Simulation summary

1. Mn7C3 [Pnma, orthorhombic]: r²SCAN average volume per atom 10.2 Å³ per atom; vs experimental value: volume = 9.46 Å³/atom (298 K, diffraction)